r2SCAN+rVV10 run on Cu₆AgPt (P4/mmm) finished: average volume per atom = 12.5 A^3/atom
r²SCAN run on Cs₃PS₃ (R3m), [11̄00] axis strained uniaxially by +1.5% finished: average volume per atom = 34.7 A^3/atom
r²SCAN run on Rb₂S (P4₂/mnm) finished: average volume per atom = 47.5 A^3/atom; vs observed: Rb2S (Fm-3m): volume = 37.31 Å³/atom (diffraction)
PET-OMAD-S (machine-learned potential) run on SnCdPAs (I2₁2₁2₁) finished: average volume per atom = 26.4 A^3/atom